Simulation summary

| Formula | Symmetry | Method | Cell volume per atom [Å^3/atom] | experiment |
|---|---|---|---|---|
| magnetite (Fe3O4) | Fd-3m | PBE0 | 11 | volume = 10.57 Å³/atom (diffraction) |
| B2 YRh | Pm-3m | BEEF-vdW | 20 | volume = 19.77 Å³/atom (diffraction) |
| klockmannite cupric selenide | P6_3/mmc | HSEsol | 19 | volume = 19.31 Å³/atom (diffraction) |
| Rb2Cu2TiS4 | P42/mcm | PBE+D3 | 22 | volume = 22.95 Å³/atom (153 K, diffraction) |